{"compound": "Mn2PtPdNi2", "space_group": "P4/mmm, #123", "system": "under 4 GPa", "method": "LDA", "density of states within about 0.2 eV of the Fermi energy [states/eV per atom]": 1.283, "electron spin polarization in an energy window around EF [%]": -14.46, "maximum local spin moment [μB]": 3.449}
{"compound": "chalcopyrite MgGeAs2", "system": "under 0.5 GPa", "method": "GLLB-SC", "calculated minimum direct band gap [eV]": 1.686}
{"compound": "In4AlN4As", "space_group": "R3m, #160", "system": "under uniaxial strain of +2.4% in the [0001] direction", "method": "r2SCAN", "lattice parameter a [Å]": 3.533, "c-axis length [Å]": 46.54, "density [g/cc]": 6.112, "⟨dNN⟩ [Å]": 2.141, "minimum first-shell coordination distance d_min of Al [Å]": 1.880, "longest Al–neighbour distance in the first coordination sphere [Å]": 2.108}
{"compound": "SrPb2Te3", "space_group": "P-3m1", "method": "PBEsol", "calculated bandgap energy [eV]": 1.1}
{"compound": "CrInO4", "space_group": "P-3m1, #164", "method": "PBEsol", "mh* (harmonic average over directions) [mₑ]": 1.783}
{"compound": "MgPb3S4", "space_group": "C2/m", "system": "+2% biaxial strain in the (001) plane", "method": "LDA", "CBM effective mass [mₑ]": 0.26}
{"compound": "TiNi2Ga", "space_group": "P4/mmm, #123", "system": "+1.6% biaxial strain parallel to (001)", "method": "optB86b-vdW", "density of states within about 0.2 eV of the Fermi energy [states/eV per atom]": 0.852, "average Fermi velocity [10⁵ m/s]": 2.344}
{"compound": "L12 CrPt3", "space_group": "Pm-3m", "system": "+3% biaxial strain in the (110) plane, other dimensions held", "method": "PBEsol", "density of states within about 0.2 eV of the Fermi energy [states/eV per atom]": 1.319, "average Fermi velocity [10⁵ m/s]": 3.001, "electron spin polarization in an energy window around EF [%]": 56.25, "maximum local spin moment [μB]": 2.777, "magneto-crystalline anisotropy energy per atom (positive values indicate an easy axis) [meV per atom]": 0.401, "Ku [MJ/m³]": 4.216, "lab value": "unstrained CrPt3 (Pm-3m): ordered moment 2.88 μB (for Cr, polarized neutron diffraction)"}